Sn5Zn2MgO8 in Pmm2 | r2SCAN+rVV10 | average distance between Zn and its 4 nearest neighbours 1.984 Å
rhombohedral bismuth, Al at a substitutional site, 1 out of 32 | SevenNet-l3i5 (machine-learned potential) | energy of substitution 0.68 eV
La2Sc3 in R-3m | r2SCAN+SOC | near-Fermi-level density of states (DOS, window half-width ≈ 0.2 eV) 1.142 states/eV per atom
Zr2Ti2N3 in C2/m | r²SCAN | ΔE_f -1.77 eV per atom
InNa3Sb2 in P21/c, substitutional Sn impurity at the Sb site (site 3 of 4), 1 out of 16 | r2SCAN+rVV10 | total magnetic moment per cell 1 μ_B | largest local magnetic moment (spin contribution) 0.261 μ_B
NiCs2Br5 in I4mm, (100) surface plane, 18.8-Å-thick slab | vdW-DF-C09 | ionization potential (IP) 5.61 eV
Rh3ScY2, (010)-oriented slab, t_film ≈ 14 Å, surface ∥ parent {110}_cubic, outermost Rh → Pt | PBEsol | work function 3.36 eV
Ni3Ge in Pmmn, (100) surface plane, 8.1-Å-thick slab | PBEsol | work function 5.05 eV
zinc orthotitanate in P4322, substitutional Se impurity at the O site (next to 1 Ti and 3 Zn), 1 out of 16 | r²SCAN | energy of substitution 3.87 eV
RuHfGe in Cc, substitutional Bi impurity at the Ge site (next to 3 Hf and 6 Ru), 1 out of 12 | r2SCAN+SOC (remark: doubtful: it includes the strain energy of another functional's geometry) | energy of substitution 2.46 eV
MoWTa4 in P4/mmm, (110) surface plane, 6.8-Å-thick slab | N12 (remark: doubtful: it includes the strain energy of another functional's geometry) | surface energy σ 3.03 J/m2
NiCu8 in I4/mmm, (001) surface, 5.3 Å film | r2SCAN+rVV10 (remark: doubtful) | near-Fermi-level density of states (DOS, window half-width ≈ 0.2 eV) 0.403 states/eV per atom
MoNbS2Se2 in P3m1, substitutional Sb impurity at the Se site (next to 3 Nb), 1 out of 8 | r2SCAN+rVV10 | near-Fermi-level density of states (DOS, window half-width ≈ 0.4 eV) 0.303 states/eV per atom
VTi5C3 in Cmmm, neutral vacant Ti site (site 3 of 4), 36-atom simulation cell, with respect to the elemental phases | vdW-DF2 (remark: doubtful: it includes the strain energy of another functional's geometry) | E_form 3.53 eV
Sn3HfO8 in Immm, neutral vacant Sn site (site 2 of 2), cell size N_atoms = 24 | DD-r2SCANH (remark: doubtful) | calculated maximum bandgap in the neighbourhood of the Fermi energy 2.872 eV
Sn2Au5Pd3Sr4Ge6 in Fmm2 | PET-OMAD-S (machine-learned potential) | isotropic shear modulus μ (Hill approximation) 23.52 GPa | E_VRH 64.30 GPa | maximum zone-centre phonon frequency ω_max of the modelled cell 209.3 cm^-1 | energy relative to the composition-weighted average of Sr2Pd4SnGe3 and Sr2Au4SnGe3 in their P-4m2 forms 3.270 meV/atom | Hill-averaged Poisson ratio 0.367 | polycrystalline longitudinal sound velocity 3.498 km s⁻¹
Al9CoMoNb in P312, substitutional Ga impurity at the Al site (site 3 of 4), 1 out of 27 | r2SCAN+SOC | near-Fermi-level density of states (DOS, window half-width ≈ 0.4 eV) 0.591 states/eV per atom
Ga2In2Se3Te, neutral vacant Se site (site 2 of 3) in a sheet, cell size N_atoms = 32 | vdW-DF2 (remark: doubtful) | ionization potential (IP) 5.79 eV
GaSc3 in P63/mmc | MS0 | near-Fermi-level density of states (DOS, window half-width ≈ 0.2 eV) 1.589 states/eV per atom
KSrBr3 in Cmcm, (110) surface, 12.6 Å film | HSE06 | surface energy σ 0.26 J/m2
LaScGa6 in P4/mmm, Hg substituting for Ga (next to 8 Ga and 4 La), 1 in 24 | WC | near-Fermi-level density of states (DOS, window half-width ≈ 0.4 eV) 0.462 states/eV per atom
Bi2Sb4S2Te7 in P3m1, neutral Sb-on-S antisite defect (6-fold site), 45-atom simulation cell, with respect to the elemental phases | r2SCAN+D3(BJ) | E_form 1.77 eV
MgSe2 in C2/m, (001) surface, 9.7 Å film | LDA | ionization potential (IP) 5.97 eV
CuMgSb in Pnma, substitutional Bi impurity at the Sb site, 1 out of 16 | PET-OMat-S (machine-learned potential) | energy of substitution 0.59 eV
AlCu2Ni6Ca3 in C2/m | PBEsol | near-Fermi-level density of states (DOS, window half-width ≈ 0.4 eV) 0.651 states/eV per atom
In2Zr4N in I41/amd, (110) surface plane, 7.8-Å-thick slab | r²SCAN | mean NN distance 2.446 Å | film thickness measured between the outermost atomic centers 6.259 Å | minimum interatomic distance 2.094 Å
nickel disulfide in P21/c, nanosheet, layer number N = 1 | HISS | calculated band gap E_g 3.17 eV [measured: bulk NiS2 (cubic pyrite, Pa-3): band gap 0.3 eV (300 K, optical studies)]
Sn3Si5C6Ge2 in P1, substitutional Pb impurity at the Si site (site 5 of 5), 1 out of 10 | HSE06 (remark: doubtful: the cells may differ in a second way, such as a distortion that only some of them made, so their differences needn't come from the stated change) | energy of substitution 1.47 eV
RuMg3 in I4/mmm, neutral Ru-on-Mg antisite defect (site 2 of 3), Ru-rich limit, 32-atom supercell | PBEsol | E_form 1.15 eV
Sn6GeO8 in P63mc, neutral vacant O site (site 1 of 4), cell size N_atoms = 30 | r2SCANh | calculated maximum bandgap in the neighbourhood of the Fermi energy 1.677 eV | calculated energy separation between the highest filled and lowest empty states 1.677 eV
Ga4Zn2Ta in I4/mmm, substitutional Pb impurity at the Ga site, 1 out of 16 | r²SCAN | near-Fermi-level density of states (DOS, window half-width ≈ 0.4 eV) 0.361 states/eV per atom
delafossite copper aluminum oxide in R-3m, substitutional Br impurity at the O site, 1 out of 14 | r²SCAN | energy of substitution 6.89 eV